Computed values

GLLB-SC run on SnPtS4 in P2/m, sheet, 3 layers finished: computed minimum direct band gap = 1.966 eV
PBE run on monoclinic GaAlO3 finished: computed minimum direct band gap = 3.261 eV [experimental value: GaAlO3 (alloy, R-3c): band gap 6.45 eV (film, XPS energy-loss onset)]
PBE run on monoclinic ordered Ge0.25Si0.75 in P2/m, No. 10, (100) surface plane, slab thickness 6.4 Å, H-passivated finished: computed minimum direct band gap = 1.403 eV
HSE06@PBE run on rhombohedral ZnSiN2 in R-3m, No. 166 finished: computed minimum direct band gap = 4.245 eV
revTPSS run on trigonal GeSi5 in P3m1, No. 156, (11-20) surface plane, slab thickness 7.8 Å, H-passivated finished: computed minimum direct band gap = 1.226 eV
HSE06@PBE run on GeZrO4 in Cmmm, (100) surface, 6.6 Å film finished: computed minimum direct band gap = 3.238 eV
HSE06 run on monoclinic ordered Sb2S1.5Te1.5 in C2/m, No. 12, (010) surface plane, 8.1 Å thick film finished: computed minimum direct band gap = 1.328 eV
r²SCAN+rVV10 run on cubic PdSbSe in P2_13, No. 198, (001) surface plane, 6.3 Å thick film (remark: doubtful: the gap is so narrow that the bands may be crossed or inverted) finished: computed minimum direct band gap = 0.187 eV